PdCrTiO6 (palladium chromium titanium oxide) (P42nm, no. 102) by r2SCAN+U => G-modulus 88 GPa, modulus of elasticity in tension 234 GPa
Sm2MgPtO6 (samarium magnesium platinum oxide) (P21/c, no. 14), (111)-oriented surface by DFT (r2SCAN) => E_surf 1.7 J/m²
TiP-type ZrAs by HSE06, intrinsic part, bands filled at 300 K => σSH (HSE06) -502 ħ/e S/cm, collinear spin Hall conductivity from HSE06 with spins parallel to the spin current 50 ħ/e S/cm
In2TeS2 (I41md, no. 109) by r2SCAN+rVV10 => magnetization M 0.0 μ_B/atom
BaCaTi2O6 (barium calcium titanium oxide) (P4/mmm, no. 123) by r2SCANh (remark: without LO-TO splitting) => highest-frequency Γ mode without LO–TO splitting 793 cm^-1
SrAlGeH (P3m1, no. 156) by DFT (r2SCAN) => magnetization M 0.0 μ_B/atom
ScAsTe (Pnma), temperature: 300 by hybrid DFT (HSE06) => lattice thermal conductivity along the most conductive direction at 300 K from the Boltzmann transport equation with HSE06 6.47 W/m·K, average isotopically pure lattice thermal conductivity at 300 K (BTE, HSE06) 5.19 W/m·K, four-phonon scattering rate normalized to the total rate for heat-carrying phonons at 300 K (BTE at the HSE06 level) 3.7 %, mean free path above which phonons carry half of the heat at 300 K (Boltzmann transport, HSE06) 29.9 nm, κL along a at 300 K (HSE06, BTE) 4.84 W/m·K, HSE06 phonon thermal conductivity in the b direction at 300 K from Boltzmann transport theory 6.47 W/m·K
Y5N (R-3m) by DFT (r2SCAN) => ΔEf -0.6 eV/atom
HoAlO3 perovskite by DFT (r2SCAN) => volume per atom 10 Å³ per atom [expt.: volume = 10.17 Å³/atom (diffraction)]
intermetallic HfPdCuIn (F-43m, no. 216) by r2SCAN+rVV10 => ΔEf -0.5 eV/atom
Tl2BaTe2 (thallium barium telluride) (R-3m, no. 166) by r2SCAN+rVV10 => computed lowest direct bandgap 1.99 eV
Zn2SnSiSb4 (I-4, no. 82) by DFT (r2SCAN) => magnetization M 0.0 μ_B/atom
TlI-type SnS by r2SCAN+rVV10 => ρ_calc 5.25 g/cm^3, energy above the convex hull of competing phases 23 meV/atom, energy of cohesion 3.77 eV/atom [expt.: SnS (Pnma): cohesive energy = 682 kJ/mol (heats of formation); SnS (herzenbergite, Pnma): density = 5.197 g/cm³ (calculated from cell, X-ray)]
Ca2BN (Pnma, no. 62), temperature: 300, grain: 20 by r2SCAN+rVV10 => relative weight of four-phonon processes in the scattering of heat-conducting phonons at 300 K (r2SCAN Boltzmann transport) 16.8 %, Λ50 at 300 K (phonon BTE, r2SCAN) 14.9 nm
TbAgOSe (P4/nmm, no. 129) by DFT (r2SCAN) (remark: 4f moments left out) => magnetization M 0.0 μ_B/atom
intermetallic K3In4Bi4 (Immm, no. 71) by r2SCAN+rVV10 => magnetization M 0.0 μ_B/atom
Ti3ZnB4 (titanium zinc boride) (P-6m2, no. 187) by DFT (r2SCAN) => ρ_calc 4.91 g/cm^3, energy above the convex hull of competing phases 66 meV/atom, energy of cohesion 5.88 eV/atom, N(EF) 0.29 per eV per atom
τ-MnAl (P4/mmm, no. 123) by time-dependent r2SCAN => energy of the dominant peak in the electron energy-loss spectrum from time-dependent DFT 17.8 eV
Pd3Se2 (palladium selenide) (R32, no. 155) by r2SCAN+rVV10 => G-modulus 33 GPa, modulus of elasticity in tension 90 GPa
K5Hg2Te5 (C2/m) by r2SCAN+rVV10 => ρ_calc 4.61 g/cm^3, energy above the convex hull of competing phases 100 meV/atom, energy of cohesion 2.36 eV/atom, N(EF) 0.30 per eV per atom
Mg2NiTa2O8 (magnesium nickel tantalum oxide) (C2/m, no. 12), temperature: 300, grain: 50, mass of: Ta, mass: 45.0 by Boltzmann equation in r2SCAN, with Ta's mass set to 45 => mean relative phonon linewidth at 300 K (BTE, r2SCAN, one element's mass changed) 2.74 %, wave-like tunneling fraction of the lattice thermal conductivity at 300 K from the Boltzmann transport equation in r2SCAN with the mass of one element altered 7.10 %, Γ_4ph/Γ_total of heat-carrying phonons at 300 K (r2SCAN, BTE, mass of one element changed) 11.0 %, phonon mean free path at 50% cumulative lattice thermal conductivity at 300 K (BTE, r2SCAN, one element's mass changed) 27.3 nm
Cu3HfTe4 (copper hafnium telluride) (P-43m, no. 215) by r2SCAN+rVV10 => incompressibility 37 GPa
Cu3Sb (copper antimonide) (Fm-3m, no. 225) by DFT (r2SCAN) => computed energy band gap 0.0 eV
RbTbTe2 (rubidium terbium telluride) (R-3m, no. 166) by hybrid DFT (HSE06) (remark: 4f levels left out) => computed energy band gap 2.0 eV
LiNO3 (R-3c, no. 167) by hybrid DFT (HSE06) => computed energy band gap 5.1 eV
MnAl2O4 spinel by Boltzmann equation in r2SCAN => wave-like tunneling fraction of the lattice thermal conductivity at 300 K from the Boltzmann transport equation with r2SCAN 4.04 %, mean phonon Γ/ω (r2SCAN, 300 K) 1.1 %
Be4Te3Se (I-42m, no. 121), temperature: 900, bands: hse06, carriers: electrons, doping: 19 by strained cells' levels (r2SCAN, without spin-orbit coupling) => conduction-band deformation potential 2.5 eV
Au3TiTe4 (P-43m), (311) surface by r2SCAN+rVV10 => E_surf 0.5 J/m²
Y2O2Se (P-3m1, no. 164) by Boltzmann equation in r2SCAN => wave-like tunneling fraction of the lattice thermal conductivity at 300 K from the Boltzmann transport equation with r2SCAN 0.81 %, max/min LTC anisotropy at 300 K (DFT-r2SCAN + BTE) 1.16, κ_lat along the lowest-conductivity axis (T = 300 K, BTE, r²SCAN) 13.60 W/m·K, average phonon linewidth-to-frequency ratio at 300 K from the Boltzmann transport equation with r2SCAN 1.15 %, r2SCAN direction-averaged lattice thermal conductivity κL at 300 K 15.04 W/m·K
intermetallic PdTl2(110) slab (I4/mcm, no. 140) by DFT (r2SCAN) => E_surf 0.5 J/m²
CuGeAsS (Pca21, no. 29) by hybrid DFT (HSE06) => computed energy band gap 1.0 eV
Zn4BeS5 (zinc beryllium sulfide) (I-4, no. 82) by r2SCAN+rVV10 => G-modulus 41 GPa, modulus of elasticity in tension 105 GPa